## La4As2PS in P2/m
r2SCAN+rVV10 results
bulk modulus B: 77 GPa

## Sr2PtAl7 in P-4m2
r2SCAN meta-GGA results
bulk modulus B: 68 GPa

## Sc5TiZn6 in Cmmm
r2SCAN meta-GGA results
bulk modulus B: 85 GPa

## Nb-Rh-Pd compound Nb6RhPd in Pm-3
r2SCAN meta-GGA results
bulk modulus B: 204 GPa

## La-Mg-Au-Ga compound LaMgAuGa in F-43m
r2SCAN meta-GGA results
bulk modulus B: 69 GPa

## Cr2PSe6 in P-31m
r2SCAN+rVV10 results
bulk modulus B: 44 GPa

## Mg-Ag-Zn compound Mg2Ag3Zn3 in Pmmm
r2SCAN meta-GGA results
bulk modulus B: 81 GPa

## SRO (SrRuO3) in P63/mmc
r2SCAN meta-GGA results
bulk modulus B: 133 GPa
measured: SrRuO3 (Pnma): bulk modulus = 171.7 GPa (polycrystal, 97% dense, ultrasonic pulse-echo)

## Sr-In-Al compound Sr2InAl7 in P-4m2
r2SCAN meta-GGA results
bulk modulus B: 56 GPa

## Ag2Zn9In in R-3m
r2SCAN meta-GGA results
bulk modulus B: 84 GPa

## copper magnesium iron oxide Cu3MgFe4O12 in Im-3
r2SCAN+U results
bulk modulus B: 202 GPa

## YNi2Zn3 in P6/mmm
r2SCAN meta-GGA results
bulk modulus B: 119 GPa